Simulation summary

Na15W4O20 (space group P-1) was studied in r2SCAN+U, where its volume per atom equals 12 A^3/atom.
Within r2SCAN+U, monoclinic Bi$_{3}$LuO$_{6}$ (space group #8) is found to have a volume per atom of 16 A^3/atom.
Within r2SCAN, orthorhombic Al$_{2}$GeMn (space group #63) is found to have a volume per atom of 15 A^3/atom.
monoclinic HNb$_{8}$O$_{14}$ (space group #10) was studied in r2SCAN, where its volume per atom equals 12 A^3/atom.
Within r2SCAN, Ni3Nb7O20 (space group Cm) is found to have a volume per atom of 11 A^3/atom.
Within PBEsol, rhombohedral ClCu$_{2}$HLa$_{4}$PdSi$_{3}$ (space group #160) is found to have a volume per atom of 20 A^3/atom.
Within r2SCAN+rVV10, monoclinic CuKRbTe$_{4}$V (space group #13) is found to have a volume per atom of 34 A^3/atom.
CuGeO3 (space group C2/m) was studied in r2SCAN+U+rVV10, where its volume per atom equals 11 A^3/atom. In experiments on CuGeO3 (Pmma), the volume is 11.98 Å³/atom (diffraction).
Within r2SCANh, monoclinic Ca$_{7}$Ga$_{16}$NiS$_{16}$Se$_{16}$ (space group #3) is found to have a volume per atom of 24 A^3/atom.
tetragonal AsSc$_{2}$ (space group #139) was studied in r2SCAN, where its volume per atom equals 20 A^3/atom.
Within r2SCAN+U, monoclinic O$_{7}$PbV$_{2}$ (space group #5) is found to have a volume per atom of 15 A^3/atom.
Within r2SCAN, Y2Si3O3N4 (space group P21) is found to have a volume per atom of 12 A^3/atom.